According to r2SCAN meta-GGA, HfTa2C2Si (P-3m1) (at 10 GPa) has a lattice constant a of 3.119 Å, a lattice constant c of 9.213 Å, a density of 12.68 g/cm³, a mean distance to the nearest neighbour of 2.265 Å, a shortest distance from Ta to its first shell of neighbours of 2.148 Å and a longest distance from Ta to its first shell of neighbours of 2.148 Å. At the DFT (PBE) level, the strontium titanium tin oxide Sr2TiSnO6 (Fm-3m) (at 1.5 GPa) shows a volume of 12.9 Å³ per atom. At the DFT (PBEsol) level, a 2D sheet of tin disulfide (-0.8% uniaxial strain along a shortest lattice vector) shows an electron affinity of 5.22 eV. According to EAM (force field), PdAu intermetallic (Pm-3m) has an elastic constant C11 of 155.3 GPa, an elastic constant C12 of 168.1 GPa and an elastic constant C44 of 69.77 GPa. According to optB88-vdW, InGa3SeS3 (P3m1) (-1% uniaxial strain along [0001]) has a volume of 24.4 Å³ per atom. According to DFT (PBE), the vanadium aluminum carbide V3Al2C (P4132) has a largest spin moment on one atom of 0.000 μB. At the DFT-LDA level, a 2D sheet of gadolinium yttrium bromide GdYBr6 shows a largest spin moment on one atom of 6.902 μB. At the SevenNet-l3i5+D3(BJ) (machine-learned potential) level, europium(II) hydride (Pnma) (+1.5% biaxial strain in the (001) plane) shows an energy relative to the unstrained cell of 1.460 meV/atom and a mean in-plane stress, positive in tension of 1.188 GPa. According to DFT (PBE), the gallium aluminum nitride GaAlN2 (P3m1) (+1.5% biaxial strain in the (11-20) plane, other dimensions held) has a static dielectric constant of 10.1. According to PET-OMat-S+D3(BJ) (machine-learned potential), Mg5Se4Te (I-4m2) has a bulk modulus of 46 GPa. According to PBE+D3(BJ), PtSeTe (P3m1) has a volume of 21.8 Å³ per atom. At the DFT-LDA level, SbAlPAs (R3m) shows a density of states within about 0.2 eV of the Fermi level of 0.136 states/eV per atom. According to optB86b-vdW, hcp Pd (P63/mmc) has a density of states within about 0.2 eV of the Fermi level of 2.377 states/eV per atom. At the DFT (PBE) level, NaPb intermetallic (P4/mmm) shows a lowest optical phonon at the zone centre (negative if imaginary) of 105.9 cm⁻¹. According to PET-OMAD-S (machine-learned potential), GaAlAsBi (I212121) (on the lattice of GaAlAsSb) has a bulk modulus of 63 GPa. At the DFT (PBE) level, ZnHfO3 (R3c) shows a volume of 11.8 Å³ per atom. At the rigid-ion Morse (force field) level, cubic barium zirconate (Pm-3m) (-1.2% biaxial strain in the (110) plane) (remark: without LO-TO splitting) shows a highest zone-center phonon of 882 cm⁻¹. Experimentally, unstrained BaZrO3 (cubic perovskite, Pm-3m) has a highest zone-centre phonon of 520 cm⁻¹ (ceramic, IR spectroscopy). According to r2SCAN meta-GGA, LiLaHfTiO6 (F-43m) (remark: doubtful) has a hole mass (harmonic mean over directions) of 1.417 m_e. At the rigid-ion Morse (force field) level, Mg3ZnO4 (R-3m) (at 9 GPa) shows a volume of 9.0 Å³ per atom. According to MACE-MPA-0 (machine-learned potential), Pb2ZrSnS6 (Cm) (remark: doubtful: it relaxed to a cell whose proportions differ from the given one's by over 8%; without LO-TO splitting) has a highest zone-center phonon of 392 cm⁻¹. At the PBE+D3(BJ) level, the copper zinc tin oxide Cu2ZnSnO4 (P4mm) (at 1 GPa) shows a density of states within about 0.2 eV of the Fermi level of 0.309 states/eV per atom. At the DFT (PBE) level, the terbium nickel phosphide TbNi4P2 (P42/mnm) shows a lattice constant a of 7.089 Å and a lattice constant c of 3.613 Å. According to PET-OMat-S (machine-learned potential), In2Ga4As5Sb (P3m1) (+2% uniaxial strain along [11-20]) has an energy relative to the unstrained cell of 2.126 meV/atom and a uniaxial stress, positive in tension of 1.286 GPa. At the DFT-LDA level, VMoSe2Te2 (P3m1) shows a magnetic moment of 0.10 μB per atom. At the LAK level, ZrNb3C2N2 (P-3m1) (P-3m1 order with 12% unlike pairs) shows a density of states within about 0.4 eV of the Fermi level of 0.363 states/eV per atom. At the DFT (PBEsol) level, the barium calcium titanium oxide BaCaTi2O6 (P4/mmm) (+3% biaxial strain in the (001) plane) shows a lattice constant a of 4.035 Å, a lattice constant c of 7.686 Å, a density of 4.897 g/cm³, a mean distance to the nearest neighbour of 2.122 Å, a shortest distance from Ba to its first shell of neighbours of 2.853 Å and a longest distance from Ba to its first shell of neighbours of 2.860 Å. At the MACE-MPA-0 (machine-learned potential) level, rutile TiO2 (P42/mnm) (+1% biaxial strain in the (001) plane, other dimensions held) (remark: without LO-TO splitting) shows a highest zone-center phonon of 737 cm⁻¹. Experiment gives unstrained TiO2 (rutile, P42/mnm) a highest zone-centre phonon of 826 cm⁻¹ (single crystal, B2g mode). At the DFT (PBEsol) level, the gallium aluminum antimonide Ga2AlSb3 (Cm) (Imm2 order) shows a volume of 28.7 Å³ per atom. At the BLYP level, HfZr2Nb2N5 (I4mm) shows a volume of 12.0 Å³ per atom. According to DFT (PBE), SnGeSi4O12 (C2) (+2% biaxial strain in the (001) plane) has a longest distance from Si to its first shell of neighbours of 1.649 Å and a strain normal to the (001) plane of -0.067 %. According to DFT (PBE), In4S3Se3 (R32) (-2.4% biaxial strain in the (10-10) plane) has a lowest optical phonon at the zone centre (negative if imaginary) of 47.22 cm⁻¹. According to r2SCAN meta-GGA, Ag2MgHgAs2S6 (P1) has a hole mass (harmonic mean over directions) of 1.135 m_e.